| formula | symmetry | experiment | method | remark | energy of formation [eV per atom] |
|---|---|---|---|---|---|
| Pb$_4$SnSe$_4$Te | #8 | - | r2SCAN meta-GGA | - | -0.59 |
| Ga$_7$As$_5$Sb$_2$ | #160 | - | vdW-DF-cx | doubtful: it includes the strain energy of another functional's geometry | -0.23 |
| PtPd$_8$Zn$_2$ | #12 | - | DFT-LDA | doubtful: it includes the strain energy of another functional's geometry | -0.24 |
| Sn$_4$SeS$_3$Te$_4$ | #8 | - | vdW-DF3-opt2 | doubtful: it includes the strain energy of another functional's geometry | -0.27 |
| Ta$_4$W$_4$Mo$_3$ | #12 | - | r2SCAN meta-GGA | - | -0.09 |
| Sc3NiAu2 | P-3m1 | - | r2SCAN meta-GGA | - | -0.72 |
| tetragonal cesium pertechnetate | - | - | SOGGA | doubtful: it includes the strain energy of another functional's geometry | -1.76 |
| YScN2 | Pmmm | - | DFT-LDA | doubtful: it includes the strain energy of another functional's geometry | -2.12 |
| Ge$_5$Si | #4 | - | GAM | doubtful: it includes the strain energy of another functional's geometry | 0.29 |
| ordered Cd$_{0.2}$Hg$_{0.8}$Te | #119 | - | DFT-LDA | doubtful: it includes the strain energy of another functional's geometry | -0.18 |
| AuSnSb | #198 | - | r2SCAN+SOC | doubtful: it includes the strain energy of another functional's geometry | -0.12 |
| Ti2IrSi2 | P4/mbm | - | DFT (PBEsol) | - | -0.96 |
| LaTl$_5$Te$_4$ | #12 | - | HSE06 hybrid DFT | - | -0.71 |
| WMoSe$_2$Te$_2$ | #12 | - | r2SCAN+D3(BJ) | - | -0.41 |
| Mg$_2$Pb$_3$Se$_3$S$_2$ | #44 | - | DFT (PBEsol) | - | -0.79 |
| Pd4SnPb | Pmn21 | - | r2SCAN meta-GGA | doubtful: it includes the strain energy of another functional's geometry | -0.38 |
| Sb$_2$SeTe$_2$ | #10 | - | r2SCAN+D3(BJ) | - | -0.16 |
| Cd4HgSe5 | R3m | - | DFT (PBEsol) | - | -0.49 |
| YAgAl | P-62m | - | r2SCAN meta-GGA | - | -0.46 |
| CdBe$_2$SeS$_2$ | #9 | - | DFT (PBEsol) | - | -0.81 |
| Mg2Au3AgHg3 | Cm | - | DFT (PBEsol) | - | -0.24 |
| Ba$_4$PBr$_5$ | #71 | - | MACE-MPA-0+D3(BJ) (machine-learned potential) | - | -2.16 |
| Sr$_2$ScAgTe$_4$ | #10 | - | HSE06 hybrid DFT | - | -1.36 |
| NiSe6F2 | C2/m | - | HSE06 hybrid DFT | doubtful: it includes the strain energy of another functional's geometry | -0.56 |
| MgNb$_2$Ir$_3$ | #123 | - | PET-OMAD-S (machine-learned potential) | - | -0.47 |
| VWAl | #156 | - | DFT (PBEsol) | - | -0.12 |
| LaYNiCu | #38 | - | r2SCAN+rVV10 | - | -0.24 |
| ScBiSe3 | R3m | - | vdW-DF2 | doubtful: it includes the strain energy of another functional's geometry | -0.96 |
| BaRh$_2$In | #166 | - | PET-OMat-S (machine-learned potential) | - | -0.31 |
| InB$_3$P$_2$As$_2$ | #38 | - | r2SCAN+D4 | - | 0.11 |
| spinel cadmium aluminate | #227 | formation enthalpy = -1917 kJ/mol (298 K, Kubaschewski's thermochemical tables) | r2SCAN meta-GGA | - | -2.70 |
| Fe5Al8 | I-43m | - | HSE06 hybrid DFT | doubtful | -0.11 |